Computed values

- ZnCd4S5 in I-4: mBJ calculated band gap 2.72 eV
- Ag8Au3 in C2/m, no. 12, (100) surface, d_slab = 8.7 Å: HISS calculated band gap 0.00 eV
- HfSe4Ti in Pc, no. 7: DFT-HSE06 calculated band gap 0.93 eV
- LiNa3NpO5 in Cm, no. 8: HISS calculated band gap 5.11 eV
- HfZrSn2S8, (100) film, about 12 Å thick, with Se for the outermost S: DFT-HSE06 calculated band gap 1.07 eV
- RhAuIn4 in P4/mmm, (101) surface, 7.4 Å film: HSEsol calculated band gap 0.00 eV
- As2Ca4CdMgP2 in Cm, no. 8: TASK calculated band gap 2.28 eV
- CrFeSb4 in P2/m, no. 10, (110) surface, d_slab = 5.5 Å: PBEsol+SOC calculated band gap 0.00 eV
- CoMo3Ni2Si3 in Imm2, no. 44: DFT-HSE06 calculated band gap 0.00 eV
- Hf2RuSi2 in P4/mbm, no. 127, (100) surface, d_slab = 18.8 Å: TM calculated band gap 0.00 eV
- FeMnSi2Y in I-4m2, no. 119, (100) surface, d_slab = 5.8 Å: mBEEF calculated band gap 0.00 eV
- MgO6Sn4Zn in Pm, no. 6: DFT-HSE06 calculated band gap 1.89 eV
- Al2Ni, (100)-cut slab, thickness ≈ 8 Å, indexed as {100} in the underlying tetragonal cell: DFT (LDA) calculated band gap 0.00 eV
- triuranium silicide in I4/mcm, no. 140, (101) surface, d_slab = 7.3 Å: DFT (LDA) calculated band gap 0.00 eV [measured: bulk U3Si (I4/mcm): band gap 0 eV (metallic, no gap)]
- GeHf6Sn2 in P-62m, no. 189: SG4 calculated band gap 0.00 eV
- IrCu, (100) film, about 11 Å thick ({111} on the underlying cubic axes), with Ag for the outermost Cu: DFT-HSE06 calculated band gap 0.00 eV
- MgTiZr2 in P4/mmm, no. 123, (110) surface, d_slab = 4.3 Å: SOGGA calculated band gap 0.00 eV
- Mg3Sr4Zn2 in C2/m, no. 12: DFT-HSE06 calculated band gap 0.00 eV
- Ga4MoRh5 in P4/mmm, no. 123, (101) surface, d_slab = 11.3 Å: DFT-r2SCAN calculated band gap 0.00 eV
- Li2TeS3 in P21/c: DFT-HSE06 calculated band gap 1.21 eV [measured: band gap 1.95 eV (powder, diffuse reflectance)]
- InNiY2 in P4/mmm, no. 123, (110) surface, d_slab = 9.6 Å: DFT-HSE06 calculated band gap 0.00 eV
- Zn5In2Se8 in I-4m2: r2SCAN0 calculated band gap 2.86 eV
- BeCd2SeTe2 in I-4m2, no. 119, (100) surface, d_slab = 10.6 Å: DFT-r2SCAN calculated band gap 1.72 eV
- β-lead dioxide in P4_2/mnm, no. 136, (001) surface, d_slab = 8.5 Å: DFT-r2SCAN calculated band gap 0.18 eV [measured: bulk PbO2 (β, P42/mnm): optical gap 1.7 eV]